First-principles data

Experimentally, unstrained AgGaS2 (I-42d) has a band gap of 2.7 eV (77 K, photoluminescence excitation).
Task: estimate the WC result for chalcopyrite AgGaS2 (space group I-42d, No. 122) (+1.5% axial strain in the [001] direction).
Answer: calculated E_g^dir 1.012 eV

Q: What does r2SCAN give for rhombohedral Sr2NBr (space group R3m, No. 160) (lattice parameters set to Ca2NBr values)?
A: The calculated E_g^dir is 2.167 eV.